DFT results

DFT (PBEsol) gives copper gallium sulfide (Ama2) a volume of 18.4 A^3/atom. Experimentally, CuGaS2 (I-42d) has a volume of 18.72 Å³/atom (diffraction).
DFT (PBE) gives Li2FeTe2 (P-4m2) (+1% biaxial strain in the (001) plane) (remark: not the ground state) a volume of 26.2 A^3/atom.
PET-OMat-S (machine-learned potential) predicts that KBr (Pm-3m) has a volume of 33.0 A^3/atom. When KBr (Fm-3m) is measured, the volume is 35.94 Å³/atom (diffraction).
GFN1-xTB (tight binding) predicts that ordered Ta0.25Nb0.75Se2 (P2/m) (+1% biaxial strain in the (100) plane) has a volume of 18.7 A^3/atom.
DFT (PBEsol) predicts that Rh3Ru7 (P-6m2) has a volume of 13.4 A^3/atom.
DFT (PBEsol) predicts that Al3TaHfC4 (P-6m2) (-0.8% uniaxial strain along [1-100]) has a volume of 11.3 A^3/atom.
DFT (PBEsol) gives Ag5Au3 (Pm) (-2% uniaxial strain along [100]) a volume of 16.7 A^3/atom.
PET-OMat-S (machine-learned potential) gives Al9Pt2 (P21/c) (+0.75% biaxial strain in the (001) plane) a volume of 16.9 A^3/atom.
DFT (PBE) predicts that BiRuO3 (R3c) (-3% biaxial strain in the (0001) plane) has a volume of 12.5 A^3/atom.
SCAN predicts that wurtzite indium nitride has a volume of 15.5 A^3/atom. Experimentally, InN (P63mc) has a volume of 15.39 Å³/atom (diffraction).
DFT (PBEsol) predicts that Bi2Al2Pb3BaO12 (I4mm) has a volume of 13.3 A^3/atom.
PET-MAD-S 1.6 (machine-learned potential) gives Pb3Si3C4Ge2 (P3m1) (at 20 GPa) a volume of 15.0 A^3/atom.
r2SCAN meta-GGA gives MoVTaO8 (Cm) (+2% uniaxial strain along [001]) a volume of 13.5 A^3/atom.
PET-OMat-S (machine-learned potential) predicts that strontium aluminum tantalate (P4/mmm) has a volume of 12.4 A^3/atom.
revTPSS predicts that Al (Fm-3m) has a volume of 16.1 A^3/atom. In the lab, Al (Fm-3m) shows a volume of 16.41 Å³/atom (diffraction).
DFT (PBEsol) gives ordered Sn0.5Si0.125Ge0.375 (P3m1) (-1.5% biaxial strain in the (0001) plane) a volume of 27.6 A^3/atom.
DFT (PBE) gives ordered Mg0.4Zn0.6S0.2Te0.8 (Cm) a volume of 29.1 A^3/atom.
DFT-LDA predicts that In4N3As (Pmm2) has a volume of 17.9 A^3/atom.
BLYP gives HfZrCrN3 (I4mm) a volume of 11.7 A^3/atom.
DFT (PBEsol) gives GaNiMn2N (P4/mmm) a volume of 10.6 A^3/atom.
DFT (PBEsol) predicts that GeScInTe4 (I-4m2) has a volume of 28.9 A^3/atom.
DFT (PBEsol) gives Heusler AlFe2V a volume of 11.2 A^3/atom.
DFT-LDA gives skutterudite rhodium triantimonide a volume of 24.3 A^3/atom. In the lab, RhSb3 (Im-3) shows a volume of 24.59 Å³/atom (diffraction).
MACE-MPA-0 (machine-learned potential) predicts that ZnSnO2 (R3m) has a volume of 15.6 A^3/atom.